Simulation summary

[DFT-r2SCAN] MgScO(BO3) in Pnma: theoretical minimum direct energy gap = 5.10 eV
[DFT-HSE06] BaCo(SO4)2 in P-1, No. 2: theoretical minimum direct energy gap = 4.99 eV
[DFT-r2SCAN] Ba2GdO4 in I4/mmm, No. 139: ε2 at 3 eV excluding the intraband (Drude) term = 0.14, ε2 at 5 eV excluding the intraband (Drude) term = 0.25
[r2SCAN+rVV10] GdPdBi in F-43m: energy above the convex hull = 0.0 meV/atom, cohesive energy Ec = 4.78 eV/atom, theoretical density = 10.47 g cm⁻³, ΔEf with SOC = -0.990 eV/atom
[DFT-r2SCAN] CaMgAgAu in F-43m, No. 216: L* = 94, CIELAB a* = 0.00, b* coordinate in CIELAB colour space = 4, C* (CIELAB color) = 4
[DFT-r2SCAN] V2PdPt3 in Pmm2, No. 25: NN Pd–Pt separation = 2.69 Å, NN V–Pt separation = 2.69 Å
[DFT-r2SCAN] ScRh3Si2 in Imma: optical reflectivity R at 450 nm = 45 %, optical reflectivity R at 550 nm = 50 %, optical reflectivity R at 633 nm = 55 %, optical reflectivity R at 650 nm = 54 %
[DFT-r2SCAN] Ti2NiSb in P21/m, No. 11: 44 component of the elastic stiffness tensor in Voigt notation = 90.1 GPa, 55 component of the elastic stiffness tensor in Voigt notation = 50.8 GPa, 66 component of the elastic stiffness tensor in Voigt notation = 74.2 GPa, 15 component of the elastic stiffness tensor in Voigt notation = -24.6 GPa, 25 component of the elastic stiffness tensor in Voigt notation = 13.0 GPa, 35 component of the elastic stiffness tensor in Voigt notation = -15.1 GPa
[r2SCAN+U+rVV10] CsCrGe2Cl8 in P-3: opposite-spin valence band edge below the VBM = 0.14 eV, spin splitting between the conduction band edges = 0.96 eV
[DFT-r2SCAN] LiEuLuS3 in C2/m: theoretical bandgap = 0.00 eV
[DFT-r2SCAN] W3Mn8Al in P3m1, No. 156: 5d-projected local density of states at the Fermi level per eV per tungsten atom = 0.90, 3d-projected local density of states at the Fermi level per eV per manganese atom = 0.70, 3p-projected local density of states at the Fermi level per eV per aluminum atom = 0.15
[DFT-r2SCAN] Y2CS in P63/mmc: number of electrons in occupied 4d states per Y atom = 1.8, number of electrons in occupied 2p states per C atom = 3.4, occupied C 2p band centre relative to the VBM = -0.98 eV, number of electrons in occupied 3p states per S atom = 4.8, occupied S 3p band centre relative to the VBM = -3.40 eV
[r2SCAN shifted to the HSE06 gap] CaMgB12 in P4/mmm, No. 123: theoretical absorption edge offset above Eg = 1.79 eV, threshold energy for direct absorption of 10 per micrometer = 3.31 eV, direct-transition absorption coefficient α(589 nm) = 0.27 per μm, ideal solar cell efficiency for a 0.5 μm thick absorber with direct absorption only = 4.1 %
[DFT-r2SCAN] LuV2Al20 in Fd-3m, No. 227: optical reflectivity R at 450 nm = 65 %, optical reflectivity R at 550 nm = 67 %, optical reflectivity R at 633 nm = 69 %, optical reflectivity R at 650 nm = 69 %
[DFT-r2SCAN] ScMg2Ir in Cmcm, No. 63: density of states at the Fermi level with spin-orbit coupling = 0.48 per eV per atom, cohesive energy with SOC = 3.94 eV/atom
[DFT-r2SCAN] CaLaIrCu in Amm2, No. 38: NN Ir–Cu separation = 2.58 Å, NN La–Ir separation = 2.99 Å, NN Ca–Cu separation = 3.02 Å
[DFT-r2SCAN] YRh2In in Fm-3m, No. 225: number of electrons in occupied 5p states per In atom = 2.1, occupied In 5p band center relative to the Fermi level = -3.32 eV
[DFT-r2SCAN] ThZr2F12 in C2/m, No. 12: E(VB) − E(VB−1) = 0.00 eV
[DFT-HSE06] AcRhPN in P4/nmm: theoretical SOC-corrected band gap = 0.00 eV
[DFT-r2SCAN] tetragonal barium metaplumbate: cell volume per atom = 15.8 Å³/atom [lab value: BaPbO3 (C2/m): volume = 15.47 Å³/atom (diffraction)]
[DFT-r2SCAN] Ba2Pt3CuSi4 in P-4m2 (remark: metallic, and in good metals electrons carry most of the heat): bulk/shear modulus ratio = 2.31, longitudinal sound velocity = 3.83 km/s, transverse speed of sound = 2.01 km/s, vm = 2.24 km/s, Debye temperature (ΘD) = 248 K, κ_min = 0.60 W m-1 K-1
[DFT-r2SCAN] AgBiTeO6 in P-31c: ΔHf = -0.81 eV/atom
[DFT-r2SCAN] Sr6RhPd2 in P21/c, No. 14: density of states at the Fermi energy = 0.57 per eV per atom
[r2SCAN+SOC] Ba6N3H2I in P-3m1: valence-band spin splitting Δv = 0.00 meV, linear-in-k valence-band spin-splitting parameter = 0.00 eV Å, SOC-induced conduction-band spin splitting = 0.00 meV, spin-splitting parameter α of the conduction band = 0.00 eV Å
[DFT-r2SCAN] HgPuO4 in P21/c, No. 14: cell volume per atom = 16.5 Å³/atom
[DFT-r2SCAN] FrZn3F9 in P6/mmm: real part of the dielectric function at 633 nm = -0.99, imaginary permittivity ε″ at 633 nm = 1.2
[DFT-r2SCAN] Pt2Cu3Ga8 in Cmmm, No. 65: optical reflectivity R at 450 nm = 62 %, optical reflectivity R at 550 nm = 64 %, optical reflectivity R at 633 nm = 64 %, optical reflectivity R at 650 nm = 64 %
[r2SCAN+rVV10 shifted to the HSE06 gap] ramanite-(Cs) (CsB5O6(OH)4·2H2O): refractive index extrapolated to infinite wavelength = 1.49, optical dielectric constant = 2.23, index of refraction n for 589 nm light = 1.50, optical anisotropy Δn in the long-wavelength limit = 0.056, birefringence at a wavelength of 589 nm = 0.058, Abbe number (νd) = 86
[DFT-r2SCAN] SnBiP2 in R-3m, No. 166: maximum ρλ over the transport axes = 11.8 ×10⁻¹⁶ Ω m²
[DFT-r2SCAN] VCu4Au5 in P4/mmm, No. 123: number of electrons in occupied 3d states per V atom = 3.9, occupied V 3d band center relative to the Fermi level = -1.46 eV, number of electrons in occupied 3d states per Cu atom = 9.8, occupied Cu 3d band center relative to the Fermi level = -2.55 eV, number of electrons in occupied 5d states per Au atom = 9.7, occupied Au 5d band center relative to the Fermi level = -4.95 eV
[DFT-r2SCAN] LiPuAsO in P4/nmm: magnetic moment per atom = 1.01 Bohr magnetons per atom
[DFT-r2SCAN] Rh2IrAl in I4/mmm, No. 139: maximum ρλ over the transport axes = 19.1 ×10⁻¹⁶ Ω m²